Computed values

At the vdW-DF3-opt1 level, MgHg3S3Te in P3m1 (remark: doubtful: it includes the strain energy of another functional's geometry) shows a ΔE_f of -0.45 eV per atom.

According to r2SCAN, O4 V1 Zr1 in P2/c (spin-restricted) has a near-Fermi-level density of states (DOS, window half-width ≈ 0.4 eV) of 0.608 states/eV per atom and an energy relative to the solution obtained from ferromagnetic initial spins of 491.6 meV per V atom.

According to PBEsol, Al1 Fe1 Mn1 Mo1 in F-43m has a lattice parameter a of 5.792 Å, a volumetric mass density of 7.990 g cm⁻³ and a mean distance to the closest neighbouring atom of 2.508 Å.

At the r2SCAN level, Mn3 O6 W1 in R-3 (remark: not the ground state) shows a directionally averaged hole effective mass (harmonic mean) of 2.402 mₑ and a largest on-site spin moment of 4.492 μ_B. Measurements on Mn3 O6 W1 (Ni3TeO6-type, R3) find an ordered moment of 4.4 μB (for Mn, 5 K, neutron powder diffraction).

At the PBEsol level, As1 Co3 P2 Sc6 in C2 (7.5 GPa) shows a computed E_gap of 0.00 eV.

At the PBEsol level, tungstia in P4/nmm (under +1.5% shear between [001] and [100]) shows an E_strain of 0.583 meV per atom and a shear stress of 0.899 GPa.

At the r2SCAN level, Ge2 Pd5 Y1 in Immm (remark: doubtful: it includes the strain energy of another functional's geometry) shows a ΔE_f of -0.68 eV per atom.

At the BEEF-vdW level, Mo1 Ni1 W2 in Fm-3m shows a ΔE_f of 0.26 eV per atom.

At the GAM level, wurtzite-derived Mg₂PN₃ shows a cell volume per atom of 11.0 Å³ per atom. Measurements on Mg2PN3 (Cmc21) find a volume of 10.87 Å³/atom (diffraction).

At the PBEsol level, Mo1 Nb2 Ni1 Ti2 in P4mm (-3% isotropic strain within the (110) plane) shows a cell volume per atom of 15.1 Å³ per atom.

According to r2SCAN, tetragonal perovskite strontium zirconium trioxide (12 GPa) has a lattice parameter a of 5.628 Å, a lattice parameter c of 8.243 Å, a volumetric mass density of 5.771 g cm⁻³, a mean distance to the closest neighbouring atom of 2.152 Å, a distance from zirconium to the closest atom in its first coordination shell of 2.055 Å and a largest Zr–ligand distance in the first coordination shell of 2.061 Å. In experiments on SrZrO3 (tetragonal perovskite, I4/mcm) at ambient pressure, the density is 5.3 g/cm³ (1173 K, theoretical density). In experiments on SrZrO3 (tetragonal, I4/mcm) at ambient pressure, a = 5.85, c = 8.295 Å (high-temperature form, above 900 C).

At the HSE06+D3 level, Bi1 Ge1 Te3 in R-3 shows a cell volume per atom of 34.0 Å³ per atom.

According to GAM, rhenium(VI) fluoride in R-3 (in the MnF₆ lattice) has a near-Fermi-level density of states (DOS, window half-width ≈ 0.2 eV) of 0.948 states/eV per atom, a spin polarisation near the Fermi level of 100 % and a largest on-site spin moment of 0.803 μ_B.

According to PBEsol, Au1 Ba2 Ru1 in R3m (remark: doubtful) has an average electron speed at the Fermi level of 2.457 10⁵ m/s.

At the r2SCAN level, B2 Ti2 W1 in P4/mbm shows a near-Fermi-level density of states (DOS, window half-width ≈ 0.2 eV) of 0.409 states/eV per atom, a G_H of 178.4 GPa, a Young's modulus (Voigt–Reuss–Hill average) of 428.8 GPa, a stiffness matrix element C11 of 500.7 GPa, a stiffness matrix element C12 of 126.0 GPa and a stiffness matrix element C13 of 123.5 GPa.

At the HSE06 level, Rb2HfCl4Br2 in C2/m (on the lattice of Cs2HfCl4Br2) (remark: doubtful) shows an electron effective mass of 1.96 mₑ.

According to r²SCAN+rVV10, Er1 Tl3 in Pm-3m (remark: not the ground state) has a cell volume per atom of 26.2 Å³ per atom. In experiments on it, the volume is 25.32 Å³/atom (diffraction).

At the PBEsol level, ordered Sn₀.₅Ge₀.₅Se in C2/m (-1% [0001] uniaxial strain) shows an E_strain of 0.449 meV per atom and a longitudinal stress in uniaxial tension (+) or compression (−) of -0.599 GPa.

According to PBEsol, Co4 Ni2 Pd5 Pt1 in P1 (ordered, space group P1, 40% unlike pairs) has a near-Fermi-level density of states (DOS, window half-width ≈ 0.4 eV) of 1.175 states/eV per atom, a spin polarisation near the Fermi level of -63.25 % and a largest on-site spin moment of 1.964 μ_B.

According to HSE06, ordered NiGe₀.₅Si₀.₅ in P4/nmm (remark: doubtful) has a near-Fermi-level density of states (DOS, window half-width ≈ 0.2 eV) of 0.218 states/eV per atom.

At the LDA level, scandium dioxide in C2/m shows a ΔE_f of -3.35 eV per atom.

At the PBEsol level, Fe8 Zn1 Zr3 in R3m (ferromagnetic configuration) shows a lattice parameter a of 4.821 Å, a lattice parameter c of 23.65 Å, a volumetric mass density of 8.224 g cm⁻³ and a mean distance to the closest neighbouring atom of 2.525 Å.

According to PET-OMAD-S (machine-learned potential), In6 Lu1 Y1 in P4/mmm has a stiffness matrix element C44 of 29.39 GPa, a Poisson's ratio ν_H in the Hill approximation of 0.320, a longitudinal sound speed in the polycrystalline material of 3.355 km s⁻¹, an isotropic aggregate V_S of 1.726 km s⁻¹ and a Debye temperature from elastic wave velocities of 200.9 K.

According to PBEsol, Hf1 In2 Rh4 Si1 in P4/mmm ((001) in-plane biaxial strain of +2%, no out-of-plane cell relaxation) has a computed E_gap of 0.00 eV.